Simulation summary

| crystal | space group | system | functional | remark | result | experimental value |
|---|---|---|---|---|---|---|
| Zn2InNbN4 | Pmn21 | point defect La_Zn | a hydrogen-like model (on r2SCAN+rVV10's band mass) | a hydrogen-like estimate | defect's deepest level by HSE06, from the nearer band edge 0.07 eV; La's donor level below the conduction-band bottom, by HSE06 0.07 eV | - |
| SmZr2N3 | C2/m | - | r2SCAN meta-GGA | - | bulk modulus 223 GPa | - |
| Li2AgSb | Cmcm | - | r2SCANh | - | volume 21 Å³/atom | Li2AgSb (F-43m): volume = 17.83 Å³/atom (diffraction) |
| ordered Cs1.5K1.5Ba2TaO6 | F222 | - | G0W0 from r2SCAN | - | calculated band gap by G0W0 4.15 eV | - |
| SrCuSF | P4/nmm | - | HSEsol | - | formation energy -2.3 eV/atom | - |
| (110) Zn2PdO4 surface | P4122 | - | r2SCAN meta-GGA | - | ionization energy 6.0 eV | - |
| stannite copper zinc silicon sulfide | I-42m | - | r2SCAN meta-GGA | - | net magnetic moment 0.0 μB/atom | - |
| Na6(BO4)(BO3) | P21 | - | HSE06 hybrid DFT | - | calculated least direct gap 5.14 eV; density 2.50 g/cm³; energy above competing phases 45 meV/atom | - |
| Ta7MoN8 | P-6m2 | point defect H_i | r2SCAN meta-GGA | - | binding energy of one added H atom -1.47 eV; volume that one added H atom takes up 2.9 Å³; change of the cell's net moment with one H atom added 0.00 μB | - |
| (0001) Cs2La2S3 surface | P-6m2 | - | r2SCAN+rVV10 | - | surface energy 0.1 J/m2 | - |
| K2(SH)(SeH) | Pm | (100) surface plane | r2SCAN+rVV10 | - | surface energy 0.2 J/m2 | - |
| In3Mo2S7 | P-6 | - | optB86b-vdW | - | volume 23 Å³/atom | - |
| LiRhCdSn | F-43m | - | r2SCAN+rVV10 | - | shear modulus 39 GPa; Young's modulus 104 GPa | - |
| anti-Ruddlesden–Popper Ba4As2O | I4/mmm | - | HSEsol | - | net magnetic moment 0.0 μB/atom | - |
| Bi3Mn2SbSeS7 | Cm | - | r2SCAN+rVV10 | - | net magnetic moment 0.0 μB/atom | - |
| molybdenum dichloride dioxide (MoO2Cl2) | Fmm2 | - | r2SCAN+rVV10 | - | density 3.17 g/cm³; energy above competing phases -36 meV/atom; cohesive energy 4.52 eV/atom | MoO2Cl2 (phase not stated): density = 3.31 g/cm³ (290 K) |
| (21-30) Hf5Ge3B surface | P63/mcm | - | DFT (PBEsol) | - | surface energy 2.0 J/m2 | - |
| LaI2Cl | I4/m | - | r2SCAN meta-GGA | - | density 4.56 g/cm³; energy above competing phases 10 meV/atom; cohesive energy 4.04 eV/atom | - |
| (20-3) ZnGaAl2SiN5 surface | P21 | - | r2SCAN meta-GGA | - | surface energy 2.1 J/m2 | - |
| W3MoSe2S6 | P63/mmc | - | r2SCAN+rVV10 | - | shear modulus 40 GPa; Young's modulus 97 GPa | - |
| ZrCoSi | Pnma | - | DFT (PBEsol) | - | bulk modulus 184 GPa | - |
| germanium monosulfide (GeS) | P42/mnm | - | r2SCAN meta-GGA | - | density 4.17 g/cm³; cohesive energy 3.57 eV/atom | GeS (Pnma): cohesive energy = 715 kJ/mol, or 3.71 eV per atom (heats of formation); GeS (amorphous): density = 3.31 g/cm³ (freshly precipitated powder) |
| RhPtSb2 | P-3m1 | - | r2SCAN meta-GGA | - | formation energy -0.5 eV/atom | - |
| MgAl2SiSb4 | I-4 | - | r2SCAN+rVV10 | - | calculated least direct gap 0.82 eV | - |